Task: estimate the HSE06@PBE result for cubic barium zirconium oxide [Pm3̄m, No. 221] (Amm2 symmetry before relaxation).
Answer: calculated smallest direct gap 5.233 eV
Measurements on it find a smallest direct gap of 4.86 eV (cubic perovskite, UV-visible transmittance).

Q: What does GFN1-xTB (tight binding) give for a two-dimensional crystal of TaNbMo₂Se₈ (uniaxial ΔL/L0 = -0.75% along the in-plane direction orthogonal to a shortest lattice vector) (remark: doubtful: so small a gap may close between the k-points)?
A: The calculated band gap is 0.02 eV.

Task: estimate the DFT (r2SCAN) result for BiSbSe₃ [C2, No. 5] (remark: doubtful: it includes the strain energy of another functional's geometry).
Answer: formation energy -0.28 eV/atom

Task: estimate the DFT (LDA) result for InScZnO₄ [R3m, No. 160] (at 4 gigapascals).
Answer: calculated smallest direct gap 2.011 eV

Task: estimate the PET-OMat-S (machine-learned potential) result for FePtNi₂ [P3̄m1, No. 164].
Answer: volume 12.5 Å³/atom

Q: What does DFT-PBEsol give for Cr2Se3 [R-3] (+2.25% uniaxial strain along [0001], other dimensions held)?
A: The density of states within about 0.2 eV of the Fermi level is 0.153 states/eV per atom, the largest spin moment on one atom is 2.564 μB, the energy relative to the unstrained cell is 2.352 meV/atom and the uniaxial stress, positive in tension is 1.893 GPa.
In the lab, unstrained Cr2Se3 (R-3) shows an ordered moment of 2.6 μB (for Cr, 6.5 K, quoted from the magnetic structure study of Adachi et al.).

Q: What does RPBE give for rutile-type ruthenia?
A: The lowest optical phonon at the zone centre (negative if imaginary) is 181.3 cm⁻¹.

Q: What does RPBE give for Pb₃HfTi₂O₉ [P4mm, No. 99]?
A: The calculated smallest direct gap is 2.854 eV.